DFT results

PBE predicts that Al2PN (R3m) (remark: doubtful) has a G_VRH of 46.58 GPa, an E_VRH of 122.6 GPa, a C11 of 167.4 GPa, a C12 of 87.16 GPa, a C13 of 56.38 GPa and a C33 of 273.1 GPa.
PBEsol gives linnaeite (tricobalt tetrasulfide) ((001) biaxial strain, ε = +1.5%) a mean atomic volume of 13.9 A^3/atom. When unstrained Co3S4 (Fd-3m) is measured, the volume is 14.91 Å³/atom (diffraction).
MACE-MPA-0+D3(BJ) (machine-learned potential) gives titanium orthosilicate (TiSiO4) (Cmmm) (+2% (001) biaxial strain, out-of-plane dimension fixed) a lowest optical-branch frequency at the BZ center (negative for an imaginary mode) of 163.5 cm^-1.
MACE-MPA-0 (machine-learned potential) predicts that LuGaO3 (C2/m) has a lowest optical-branch frequency at the BZ center (negative for an imaginary mode) of -78.95 cm^-1.
PET-MAD-S 1.6 (machine-learned potential) gives Au6CdZrSe6 (R3) a lowest optical-branch frequency at the BZ center (negative for an imaginary mode) of 27.72 cm^-1.
PW91 gives Fe3CoPt3Ni5 (Pmm2) ((001) biaxial strain, ε = +2%) a net spin moment of 1.22 μB/atom.
EAM (force field) predicts that nickel monoaluminide (NiAl) (R-3m) ((0001) biaxial strain, ε = +1.6%) has a strain energy per atom of 5.573 meV per atom and a mean in-plane stress σ∥ (positive = tensile) of 4.339 GPa.
PBEsol+D3(BJ) predicts that ZnGeN2 (P-6m2) (remark: doubtful) has a N(E) within ~0.2 eV of EF of 0.316 states/eV per atom.
PBE predicts that Rb2Na2PCl (R-3m) has a crystal density of 1.988 g/cm³, a ⟨dNN⟩ of 2.968 Å, a cell length a of 5.837 Å, a length of lattice vector c of 24.07 Å and an average distance from the Na site to the atoms in its nearest-neighbour shell of 2.698 Å.
LDA predicts that 3R-MoS2 (R3m) has a mean atomic volume of 16.9 A^3/atom. Experimentally, MoS2 (R3m) has a volume of 17.61 Å³/atom (diffraction).
PBE gives Cu2CoSiO4 (I-42m) a largest on-site spin moment of 2.445 Bohr magnetons.
PET-OMat-S (machine-learned potential) gives Li2VSe2 (Fmm2) ((001) biaxial strain, ε = -2%) a strain energy per atom of 3.381 meV per atom and a mean in-plane stress σ∥ (positive = tensile) of -1.343 GPa.
GFN1-xTB (tight binding) predicts that In3P2As (I-4m2) has a bulk modulus of 62 GPa.
SevenNet-l3i5 (machine-learned potential) predicts that AuLi2AsSe4 (P-42m) (fixed AuLi2AsS4 cell) (remark: without LO-TO splitting) has a top zone-centre optical mode of 427 cm^-1.
r²SCAN predicts that Ta2Mo2Ge3Si5 (Amm2) has an E_form of -0.26 eV atom⁻¹.
PBEsol gives a 2D form of WReS4 (-1% uniaxial strain along the shortest lattice vector) a N(E) within ~0.2 eV of EF of 0.452 states/eV per atom, a strain energy per atom of 0.974 meV per atom and a uniaxial stress (tension positive) of -1.055 N/m.
r²SCAN gives WHfV2O8 (Cmmm) a N(E) within ~0.4 eV of EF of 0.390 states/eV per atom, a spin polarisation of the electronic states near the Fermi level of 93.37 % and a largest on-site spin moment of 1.591 Bohr magnetons.
LDA gives Hg2SeTe (R3m) (+3% biaxial strain in the (10-10) plane) a mean atomic volume of 31.8 A^3/atom.
PBE+D3(BJ) predicts that arsenic trisulfide (As2S3) (C2/m) (fixed As2Se3 cell) (remark: without LO-TO splitting) has a top zone-centre optical mode of 343 cm^-1.
PBEsol predicts that rocksalt zirconium carbide has a N(E) within ~0.2 eV of EF of 0.153 states/eV per atom and a ⟨vF⟩ of 5.600 10⁵ m/s.
r²SCAN predicts that a 2D form of Bi2Te2S has a calculated bandgap of 1.20 eV.
PET-OMAD-S (machine-learned potential) predicts that Ba2HfTiO6 (Fm-3m) (remark: doubtful: the cells may differ in a second way, such as a distortion that only some of them made, so their differences needn't come from the stated change) has an energy relative to the Pmm2 ordering of -4.611 meV per atom.
LDA gives AuZr2 (I4/mmm) a mean atomic volume of 20.1 A^3/atom. Measurements on it find a volume of 20.52 Å³/atom (diffraction).
PBEsol gives KF (Fm-3m) (+1.5% uniaxial strain along [111]) (remark: without LO-TO splitting) a top zone-centre optical mode of 182 cm^-1. In the lab, unstrained KF (Fm-3m) shows a highest zone-centre phonon of 185.8 cm⁻¹.